First-principles data

tantalum disilicide (TaSi2) in P3212, No. 153, Ga-for-Si substitution, 1 in 18; TASK; density of states within about 0.4 eV of the Fermi energy: 0.258 states/eV per atom
Cd12GdLa3 in P-6m2, No. 187; DFT-PBEsol; net spin moment: 0.5 μB/atom
Ga4V2Sc (101) surface in I4/mmm, No. 139, 12.0 Å film; WC; calculated energy gap: 0.0 eV
Ga2Y2La in Fmmm, No. 69; DFT-PBEsol; density of states within about 0.4 eV of the Fermi energy: 0.991 states/eV per atom
4H-niobium diselenide, Cd-for-Nb substitution (site 3 of 3), 1 in 12; PET-OMat-S (machine-learned potential) (remark: doubtful: it includes the strain energy of another functional's geometry); substitution energy E_sub: 3.0 eV
Sr2SnSe4 in Ama2, P substituting for Se (4-fold site), 1 in 16; DFT-r2SCAN; a: 10.64 Å; unit cell dimension b: 10.78 Å; c: 7.517 Å; avg. dopant–NN distance: 2.494 Å; volume change per atom: -0.422 %
Au2IrSc in P4/mmm, No. 123, neutral vacant Au site, 32-atom cell; vdW-DF3-opt2; density of states within about 0.4 eV of the Fermi energy: 0.245 states/eV per atom
InIr2Ca2 (100) surface in P4/mbm, No. 127, 10.3 Å film; DFT-PBEsol; work function: 3.1 eV
CsRbPdSe2 in C2/m; r²SCAN+SOC; cell volume per atom: 31 Å³ per atom
Al6IrLa in P4/mmm, No. 123, neutral vacant Ir site, 32-atom cell, from the pure elements; vdW-DF-cx (remark: doubtful: it includes the strain energy of another functional's geometry); formation energy E_f: 3.1 eV
VTa3 (110) surface in Fm-3m, No. 225, 4.5 Å film; PBEsol+DMFT; long-time d-shell moment in the paramagnet (maximum over sites): 0.485 μB; maximum instantaneous local moment of a d shell: 1.943 μB; mass enhancement m*/m: 1.147
Pt3HfMg2 (10-10) surface in P-3m1, No. 164, 11.8 Å film; mBEEF (remark: doubtful: it includes the strain energy of another functional's geometry); surface energy σ: 1.6 J m-2
cubic indium nitride, W-for-In substitution, 1 in 27; DFT (LDA) (remark: doubtful: it includes the strain energy of another functional's geometry); substitution energy E_sub: 0.3 eV
Pb7S3Se4 in C2/m, No. 12, Cl-for-S substitution (site 1 of 2), 1 in 9; DFT-r2SCAN; calculated widest gap in the density of states around EF: 0.689 eV; calculated highest occupied to lowest unoccupied eigenvalue gap: 0.000 eV
Mn2CoSn in F-43m, (110) surface, 8.4 Å film; DFT-HSE06; work function: 4.4 eV
Au5Hf (010) surface in Cmmm, No. 65, 18.1 Å film; MS-PBEl; work function: 4.9 eV
Zn3Ag2Au6 in C2/m, No. 12, Mg-for-Ag substitution, 1 in 6; DFT-r2SCAN; substitution energy E_sub: -1.1 eV
Al2GaSc2N5 in Imm2, No. 44, neutral Al-on-Sc antisite defect (site 1 of 2), 50-atom cell; HISS; calculated widest gap in the density of states around EF: 4.294 eV; calculated highest occupied to lowest unoccupied eigenvalue gap: 4.294 eV
Rh5Ir3 in P4/mmm, No. 123; MACE-MPA-0 (machine-learned potential) (remark: without LO-TO splitting); highest optical phonon frequency at Γ: 210 1/cm
Ag3Au2Pd2 (110) surface in C2/m, No. 12, 3.7 Å film; DFT-r2SCAN; work function: 4.6 eV
PdPt2Si4 in R-3m, No. 166, Au-for-Pt substitution, 1 in 8; DFT-r2SCAN; substitution energy E_sub: 1.9 eV
GeSiO4 in Cmmm, (010) surface, 12.3 Å film; r²SCAN+D3(BJ)-ATM; electron affinity (EA): 4.9 eV
Pt2VSSe5 in Cm, No. 8, ultrathin sheet, 2 layers; DFT (LDA) (remark: doubtful); electron affinity (EA): 5.1 eV
rutile-type molybdenum dioxide (110) surface, 6.9 Å film; PET-MAD-S 1.6 (machine-learned potential); surface energy σ: 1.3 J m-2
Zr2SeS in Pc, No. 7; DFT (LDA); reflectivity R(λ = 589 nm): 47.40 %; RI at 589 nm: 3.268; extinction coefficient at 589 nm: 2.576
Cu2LiKCl4 in I222, No. 23; MS1; calculated widest gap in the density of states around EF: 2.552 eV; calculated highest occupied to lowest unoccupied eigenvalue gap: 2.552 eV
CaLaZn in I4mm, (110) surface, 5.1 Å film; r²SCAN+SOC; density of states within about 0.2 eV of the Fermi energy: 1.257 states/eV per atom
lithium oxide (Li2O) in P42/mnm, No. 136, (001) surface plane, 9.2 Å film; mTASK (remark: doubtful: the result may have an error that comes from the set-up or the analysis); calculated energy gap: 4.7 eV; vs experimental value: bulk Li2O (Fm-3m): band gap 8.0 eV
WPuC2 in Pnma, No. 62; DFT-PBEsol; density of states within about 0.4 eV of the Fermi energy: 1.313 states/eV per atom
Co6Ru3In2MgC3 in C2/m, No. 12; DFT-PBEsol; mean bond length at the Mg site for 12-fold coordination: 2.734 Å; mean bond length at the In site for 12-fold coordination: 2.739 Å
Cd8Se3Te5 in Cm; optB88-vdW; calculated widest gap in the density of states around EF: 0.371 eV; calculated highest occupied to lowest unoccupied eigenvalue gap: 0.371 eV
SiC in P3m1, Ir substituting for Si (site 5 of 5), 1 in 20; DFT-HSE06; calculated highest occupied to lowest unoccupied eigenvalue gap: 0.115 eV